Computed values

DFT-PBEsol run on Ti4GaC3 (space group P6_3/mmc), niobium at the titanium position (3-fold site), dopant: Nb, 3.12% finished: electronic DOS in a window of about ±0.4 eV centered on the Fermi energy = 0.265 states/eV per atom
DFT-HSE06 run on In2PAs (space group Pmc21) finished: calculated electronic band gap = 0.97 eV
r2SCAN+rVV10 run on PdNi2P (space group Cmcm) finished: average volume per atom = 11.7 A^3/atom
DD-RSH-CAM run on aluminum antimonide (space group F-43m) finished: calculated largest E_g near the Fermi energy = 1.804 eV, calculated electronic gap between occupied and empty levels = 1.804 eV [experimental value: band gap 1.6 eV]
DFT-r2SCAN run on HfTiSi (space group Pnma), (010) surface, 5.5 Å film finished: electronic DOS in a window of about ±0.2 eV centered on the Fermi energy = 0.953 states/eV per atom
DFT-PBEsol run on V2NiCu (space group P4/mmm), neutral antisite copper on the nickel sublattice, 36-site supercell, all Δμ = 0 relative to the elemental phases finished: E_form = 0.62 eV
BEEF-vdW run on Ti2TaZn6 (space group P6/mmm), Mg substituting for Zn, 1 in 18 finished: electronic DOS in a window of about ±0.4 eV centered on the Fermi energy = 0.715 states/eV per atom
r2SCAN+SOC run on Ca2LaCu4Si4 (space group Immm), neutral vacancy on the copper sublattice (4-fold site), supercell size: 33 atoms finished: electronic DOS in a window of about ±0.4 eV centered on the Fermi energy = 0.428 states/eV per atom
DFT-r2SCAN run on SrCaAu4Al2 (space group C2/m) finished: mean bond length at the Ca site for 8-fold coordination = 3.226 Å, mean bond length at the Sr site for 8-fold coordination = 3.263 Å
DFT-r2SCAN run on CrCo5Ga4 (space group P4/mmm) finished: average volume per atom = 11.6 A^3/atom
DFT-PBEsol run on ScHf6N8 (space group Fm-3m), neutral Sc-on-Hf antisite, 30-atom cell finished: electronic DOS in a window of about ±0.4 eV centered on the Fermi energy = 0.145 states/eV per atom
DFT-PBEsol run on ZnVO3 (space group P-1), (001) face, 5.0 Å thick film finished: surface energy γ = 0.47 J/m²